DFT results

GGA-PBE gives WCu5 (P6322) (at 3 GPa) a cell volume per atom of 12.6 Å^3/atom.
rigid-ion Morse (force field) predicts that BaSrTi2O6 (I4mm) (+2.4% biaxial strain in the (001) plane, other dimensions held) (remark: doubtful) has an elastic strain energy of 15.13 meV atom⁻¹ and an average of the two in-plane principal stresses (tension taken as positive) of 7.592 GPa.
DFT-LDA gives L10 NiCu (+0.5% uniaxial strain along [110]) an a-axis length of 2.443 Å, a c of 3.501 Å, a theoretical density of 9.716 g/cm^3, an average nearest-neighbor distance ⟨d_NN⟩ of 2.443 Å, a minimum first-shell coordination distance d_min of Ni of 2.443 Å and a first-shell Ni bond distance (max.) of 2.464 Å.
HSE predicts that K2Sn2AsSb (P3m1) (-1% uniaxial strain along [1-100]) (remark: doubtful: the step to a band edge, which was taken from another method's bands, may not hold here) has a calculated E_g (direct) of 0.572 eV.
rev-vdW-DF2 predicts that V4AlC3 MAX phase (P63/mmc) (remark: doubtful: it includes the strain energy of another functional's geometry) has a ΔE_f of -0.58 eV atom⁻¹.
GGA-PBEsol predicts that CsCl-type CoAl (+2.25% uniaxial strain along [001], other dimensions held) (remark: without LO-TO splitting) has a highest Γ-point phonon frequency of 329 cm-1.
MACE-MPA-0 (machine-learned potential) gives TiSi2GeO8 (P-1) (remark: without LO-TO splitting) a highest Γ-point phonon frequency of 854 cm-1.
DFT-LDA predicts that Ge2NI (Pmn21) has a cell volume per atom of 20.2 Å^3/atom.
AM05 gives an atomically thin sheet of MoTiSe4 a work function Φ of 4.94 eV.
GGA-PBE gives InGaAl2O6 (Cm) (+1% biaxial strain in the (001) plane, other dimensions held) a harmonic average of the effective mass of holes over crystal directions of 5.454 m_e, an elastic strain energy of 1.820 meV atom⁻¹ and an average of the two in-plane principal stresses (tension taken as positive) of 2.983 GPa.
GGA-PBEsol gives Ti2GaSeS2 (C2) a calculated bandgap of 0.00 eV.
HSE gives Ga4PAs3 (Amm2) a calculated bandgap of 1.48 eV. Measurements on Ga4PAs3 (alloy, F-43m) find a band gap of 1.72 eV (film, photoluminescence).
GGA-PBEsol gives Ge5SiN8 (Pm) (-0.5% uniaxial strain along [010]) an a-axis length of 7.982 Å, a lattice parameter b of 3.039 Å, a c of 7.997 Å, a theoretical density of 4.969 g/cm^3, an average nearest-neighbor distance ⟨d_NN⟩ of 1.805 Å and a minimum first-shell coordination distance d_min of N of 1.739 Å.
r²SCAN predicts that MgZnO2 (P-3m1) has an average electron effective mass of 0.34 m_e.
PBE+D3(BJ) predicts that Sr2Ga3Al5 (P2) has a density of states N(E) averaged over approximately E_F ± 0.2 eV of 0.236 states/eV per atom.
MACE-MPA-0 (machine-learned potential) gives Y2GeSiO7 (Pm) (-1% biaxial strain in the (001) plane) an elastic strain energy of 1.714 meV atom⁻¹ and an average of the two in-plane principal stresses (tension taken as positive) of -2.010 GPa.